DFT results

compound, symmetry, case, theory, result, lab value
In2Ga3Al3N8, Pm, ε_biax = -1% in the (001) plane, mBJ, average electron effective mass 0.29 m₀, -
AlBN2, P3m1, at 2 GPa, DFT (LDA), calculated energy gap 0.15 eV, -
dyscrasite (Ag3Sb), Pmm2, -, DFT-PBEsol, lattice parameter along the a axis 3.188 Å; lattice constant b 4.674 Å; lattice parameter c 5.064 Å; density 9.800 g/cm3; nearest-neighbor distance averaged over all atoms 2.897 Å, "a = 2.979, b = 4.813, c = 5.215 Å (diffraction, on the paper's own axes), density 9.74 g/cm³ (dyscrasite)"
NiCu2Al, R-3m, -, PET-OMat-S (machine-learned potential), E_f -0.02 eV/atom, -
FePtPdNi, Pmmm, ε_biax = -2.4% in the (010) plane, DFT-PBE, DOS within ~0.2 eV of EF 0.901 states/eV per atom; spin polarisation of the electronic states near the Fermi level -56.77 %; maximum local spin moment 3.163 μ_B; strain-induced change in total energy 13.59 meV per atom; average of the two in-plane principal stresses (tension taken as positive) -6.859 GPa, -
FeCoPt2, R3m, -, EAM (force field), relative energy vs. the Cmmm polymorph 147.1 meV per atom, -
cubic SrF2, Fm-3m, pressure: 8 GPa, DFT-PBE, volume per atom 15.2 A^3/atom, SrF2 (Fm-3m) at ambient pressure: volume 16.26 Å³/atom (diffraction)
Na2CoGaO4, P-3m1, pressure: 15 GPa, DFT (LDA), calculated lowest direct band-gap energy E_dir 1.236 eV, -